## Ca3Hf5C5O3 (P4/nmm)
r²SCAN results
shear modulus G: 139 GPa
Young's modulus: 332 GPa

## rocksalt titanium carbide (Fm-3m)
PBEsol results
shear modulus G: 190 GPa
Young's modulus: 461 GPa
measured: shear modulus 182 GPa (isotropic average of measured elastic constants), Young's modulus 450 GPa (refractory fibre)